We ran DFT (PBE) on Ca6PAsCl6 [P4/mmm, #123] and found that its elastic stiffness c13 is 13.85 GPa, its elastic stiffness c33 is 89.27 GPa, its elastic stiffness c44 is 20.29 GPa, its Poisson's ratio (Voigt–Reuss–Hill average) is 0.227, its longitudinal wave velocity of the polycrystalline aggregate is 5.493 km s⁻¹ and its aggregate shear-wave velocity VS is 3.266 km s⁻¹.
When CsF [Fm-3m, #225] (fixed TlF cell) is calculated with r2SCAN+rVV10, the mean nearest-neighbor separation is 2.756 Å and the average nearest-neighbor distance at the 6-coordinate Cs site is 2.756 Å.
When GeO [P4/nmm, #129] is calculated with DFT-LDA, the volume is 13.0 Å3/atom.
When wurtzite CdS [P6_3mc, #186] is calculated with PBE0@PBE, the calculated min. direct gap is 2.870 eV. Experiment gives CdS (P63mc) a band gap of 2.5 eV (wurtzite).
We ran r2SCAN meta-GGA on NaCl-type GdS (+3% equibiaxial strain in (11-20)) and found that its largest atomic spin magnetic moment is 6.828 Bohr magnetons.
When Hf3Zr2N5 [R-3m, #166] is calculated with r2SCAN meta-GGA, the electronic DOS in a window of about ±0.2 eV centered on the Fermi energy is 0.323 states/eV per atom.
When Ba2OTe [P3m1] (at 4.5 GPa) is calculated with SevenNet-0 (machine-learned potential) (remark: without LO-TO splitting), the maximum zone-center phonon frequency (no LO-TO splitting) is 338 cm^-1.
When Tl3GeF7 [P4/mbm, #127] is calculated with r2SCAN meta-GGA, the volume is 17.1 Å3/atom.
When IrPt [Pm-3m, #221] is calculated with MACE-MPA-0 (machine-learned potential), the ΔHf is 0.39 eV/atom.
We ran DFT (PBE) on B2 MnNi ((110)-plane biaxial strain: +2.4%, cell clamped out of plane) (remark: not the ground state) and found that its electronic DOS in a window of about ±0.4 eV centered on the Fermi energy is 0.851 states/eV per atom, its largest atomic spin magnetic moment is 3.425 Bohr magnetons, its strain energy is 13.18 meV per atom and its ⟨σ∥⟩ (tension positive) is 7.151 GPa.
When Ni3In2Sb2 [C2/m] (-1.5% biaxial strain in the (001) plane) is calculated with r2SCAN meta-GGA, the electronic DOS in a window of about ±0.2 eV centered on the Fermi energy is 0.403 states/eV per atom, the strain energy is 4.163 meV per atom and the ⟨σ∥⟩ (tension positive) is -2.374 GPa.
We ran Stillinger-Weber (force field) on ZnTe [P6_3mc, #186] (uniaxial strain ε = -0.5% along [0001]) and found that its strain energy is 0.130 meV per atom and its uniaxial stress (tension positive) is -0.290 GPa.
When HgSnSe2 [R-3m, #166] (fixed PbSnSe2 cell) is calculated with DFT (PBE), the electronic DOS in a window of about ±0.2 eV centered on the Fermi energy is 0.452 states/eV per atom and the ⟨vF⟩ is 5.531 10⁵ m/s.
We ran MACE-MPA-0 (machine-learned potential) on Mg4MnO5 [R-3m, #166] and found that its lowest zone-center optical phonon frequency (negative if imaginary) is 106.9 cm^-1.
When AuCu5Sn6 [C2/m, #12] is calculated with BLYP, the calculated E_gap is 0.00 eV.
When H2YGaO4 [Pm, #6] (-3% equibiaxial strain in (001)) is calculated with GLLB-SC, the calculated min. direct gap is 6.195 eV.
We ran PET-OMAD-S (machine-learned potential) on Sc2AlN3 [C2/m] and found that its ΔHf is -1.78 eV/atom.
We ran DFT-LDA on Lu2GaYO6 [P-6m2, #187] and found that its hole effective mass (harmonic mean over directions) is 2.019 m_e.
We ran r2SCAN meta-GGA on Hf2P [P-62m, #189] (+3% equibiaxial strain in (0001)) and found that its relative change in the (0001) interplanar spacing is -3.401 %.
When Ni3Pd [Fm-3m, #225] (at 8 GPa) is calculated with DFT (PBE), the a-axis length is 5.725 Å, the mass per unit volume is 9.999 g/cm3, the mean nearest-neighbor separation is 2.479 Å, the minimum first-shell coordination distance d_min of Pd is 2.479 Å, the distance from palladium to the furthest atom in its first coordination sphere is 2.479 Å and the relative change in volume ΔV/V0 is -4.004 %.
When HfMo2Si6 [C222] is calculated with DFT (PBEsol), the ΔHf is -0.55 eV/atom.
When α-GeTe is calculated with DFT-LDA, the volume is 25.3 Å3/atom. Measurements on GeTe (Fm-3m) find a volume of 26.81 Å³/atom (diffraction).
When In2Pd3Ge [R-3m, #166] is calculated with DFT (PBEsol) (remark: doubtful: it includes the strain energy of another functional's geometry), the ΔHf is -0.38 eV/atom.
We ran PET-MAD-S 1.6 (machine-learned potential) on BiAlSe3 [R-3c, #167] and found that its volume is 23.8 Å3/atom.